First-principles data

Task: estimate the DFT (r2SCAN) result for Cu2GeTeS2 (Cc, no. 9).
Answer: volume 21 Å³ per atom

Q: What does DFT (r2SCAN) give for ZrMoN2 (P4/mmm, no. 123)?
A: The volume is 11 Å³ per atom.

Task: estimate the DFT (r2SCAN) result for Y3Au (Pnma, no. 62).
Answer: volume 29 Å³ per atom

Q: What does DFT (r2SCAN) give for ZrNiIr (Imma, no. 74)?
A: The volume is 15 Å³ per atom.

Q: What does r²SCAN+U give for Sc3WO7 (C2221)?
A: The volume is 11 Å³ per atom.

Q: What does r²SCAN+U give for Bi4Ti3O12 (Cc, no. 9)?
A: The volume is 13 Å³ per atom.
In the lab, Bi4Ti3O12 (Fmmm) shows a volume of 12.97 Å³/atom (diffraction).

Task: estimate the DFT (r2SCAN) result for NaRhCd3 (Cmmm, no. 65).
Answer: volume 23 Å³ per atom

Task: estimate the DFT (r2SCAN) result for YCoGa3Ge (I4mm, no. 107).
Answer: volume 17 Å³ per atom

Task: estimate the DFT (r2SCAN) result for Ca4Co2NiC5 (C2/m, no. 12).
Answer: volume 15 Å³ per atom

Task: estimate the DFT (r2SCAN) result for Sr2EuBiO6 (P21/c, no. 14).
Answer: volume 15 Å³ per atom

Q: What does DFT (r2SCAN) give for V4Al2CN (P-3m1, no. 164)?
A: The volume is 12 Å³ per atom.

Q: What does DFT (r2SCAN) give for La16Al13 (P-62m, no. 189)?
A: The volume is 28 Å³ per atom.
Experimentally, it has a volume of 28.16 Å³/atom (diffraction).

Q: What does DFT (r2SCAN) give for MnGa3 (P42/mnm, no. 136)?
A: The volume is 17 Å³ per atom.

Task: estimate the DFT (r2SCAN) result for Rh2MnSb (I4/mmm).
Answer: volume 15 Å³ per atom

Task: estimate the r²SCAN+rVV10 result for BaSiO3 (Pnma, no. 62).
Answer: volume 16 Å³ per atom

Q: What does DFT (r2SCAN) give for K2PtAs2 (Cmcm, no. 63)?
A: The volume is 28 Å³ per atom.